Calculated properties

According to r2SCAN+D3(BJ), C12H12Cl4AuN2 [P-1] (at a pressure of 0.5 GPa) has a cell volume per atom of 11.2 Å^3/atom.
At the HSE06+D3 level, C16H28CuN2O2 [C2/c] (-0.75% biaxial strain parallel to (100)) shows a cell volume per atom of 8.6 Å^3/atom. In the lab, unstrained C16H28CuN2O2 (C2/c) shows a volume of 9.14 Å³/atom (173 K, diffraction).
According to DFT-HSE06, ZrNi2Si2 [I4/mmm] (-1% biaxial strain in the (001) plane) has a cell volume per atom of 13.4 Å^3/atom. As measured, unstrained ZrNi2Si2 (I4/mmm) has a volume of 13.61 Å³/atom (diffraction).
At the rev-vdW-DF2 level, Hf2VS6 [R-3] (+3% biaxial strain in the (0001) plane) shows a cell volume per atom of 21.1 Å^3/atom.
At the DFT-r2SCAN level, Ni2Cu7 intermetallic [Immm] shows a cell volume per atom of 11.2 Å^3/atom.
According to DFT-PBEsol, Sn3SeTe2 [C2/c] (-2.4% biaxial strain parallel to (001)) has a cell volume per atom of 28.9 Å^3/atom.
At the DFT-PBEsol level, the barium nickel oxide Ba6Ni5O15 [R32] (at a pressure of 3 GPa) shows a cell volume per atom of 13.2 Å^3/atom.
At the rev-vdW-DF2 level, ordered BBr1.5I1.5 [P-6] (at a pressure of 3 GPa) shows a cell volume per atom of 28.3 Å^3/atom.
At the MS0 level, the barium indium bismuth oxide Ba2InBiO6 [Fm-3m] shows a cell volume per atom of 15.4 Å^3/atom.
According to DFT-r2SCAN, the chromium ruthenium phosphide CrRuP [Pnma] (at a pressure of 2.5 GPa) has a cell volume per atom of 13.2 Å^3/atom.
According to DFT-PBEsol, Ta12NiRh3 intermetallic [Fm-3] has a cell volume per atom of 16.5 Å^3/atom.
According to DFT-r2SCAN, the niobium nickel arsenide Nb2NiAs [P21/m] has a cell volume per atom of 15.4 Å^3/atom.
According to DFT-PBEsol, HgCoC4N4Se4 [I-4] (-0.8% biaxial strain parallel to (001)) (remark: doubtful: it relaxed to a cell whose proportions differ from the given one's by over 8%) has a cell volume per atom of 21.5 Å^3/atom. Experimentally, unstrained HgCoC4N4Se4 (I-4) has a volume of 21.00 Å³/atom (213 K, diffraction).
According to r2SCAN+D3(BJ), HfZr2S5Te [P1] (-1% biaxial strain parallel to (001)) has a cell volume per atom of 24.1 Å^3/atom.
At the DFT-r2SCAN level, NbGeC2 [P3m1] (-2% biaxial strain parallel to (0001)) shows a cell volume per atom of 12.8 Å^3/atom.
At the DFT-HSE06 level, PbGeSeO6 [P312] shows a cell volume per atom of 12.8 Å^3/atom.
At the DFT (LDA) level, the magnesium cobalt platinum boride MgCoPt2B [P4/mmm] shows a cell volume per atom of 12.8 Å^3/atom.
At the DFT-PBEsol level, NbWRu2Ni4Si10 [C2] (at a pressure of 4.5 GPa) shows a cell volume per atom of 13.9 Å^3/atom.
According to r2SCAN+D3(BJ), As4Se2S3 [C2/c] (-2.4% uniaxial strain parallel to [100]) has a cell volume per atom of 25.1 Å^3/atom.
According to DFT-HSE06, the chromium aluminum nitride Cr3AlN2 [P63/mmc] has a cell volume per atom of 11.2 Å^3/atom.
At the bond-order (force field) level, ordered CdSe0.5Te0.5 [P3m1] shows a cell volume per atom of 30.7 Å^3/atom.
At the r2SCAN+D4 level, C20H18 [C2] shows a cell volume per atom of 8.8 Å^3/atom. In experiments on it, the volume is 9.16 Å³/atom (130 K, diffraction).
At the PET-OMat-S (machine-learned potential) level, Nb2MnPd9 [P4/mmm] shows a cell volume per atom of 15.5 Å^3/atom.
At the rev-vdW-DF2 level, Zr2GePTe2 [P-4m2] (remark: doubtful: two programs disagree under rev-vdW-DF2) shows a cell volume per atom of 22.8 Å^3/atom.
According to DFT-PBEsol, In2F3 [C2/m] (+0.75% biaxial strain in the (001) plane) has a cell volume per atom of 18.2 Å^3/atom.
According to DFT-PBEsol, the magnesium tin sulfide Mg2SnS4 [I-42m] has a cell volume per atom of 24.9 Å^3/atom.
At the MACE-MPA-0 (machine-learned potential) level, BaNiO3 [Pm-3m] shows a cell volume per atom of 13.2 Å^3/atom. Experiment gives BaNiO3 (P63mc) a volume of 13.20 Å³/atom (diffraction).
At the r2SCAN+rVV10 level, NbSn2S3Se3 [R3] (at a pressure of 4 GPa) shows a cell volume per atom of 22.2 Å^3/atom.
According to rev-vdW-DF2, InSeBr [P21/m] has a cell volume per atom of 28.4 Å^3/atom.
At the r2SCAN+SOC level, the rubidium potassium lithium antimonide Rb3K2LiSb2 [R-3m] shows a cell volume per atom of 39.8 Å^3/atom.
At the EAM (force field) level, AgCu3 intermetallic [C2/m] shows a cell volume per atom of 13.4 Å^3/atom.
According to PET-MAD-S 1.6 (machine-learned potential), the lead tin selenide Pb4SnSe5 [R-3m] has a cell volume per atom of 29.2 Å^3/atom.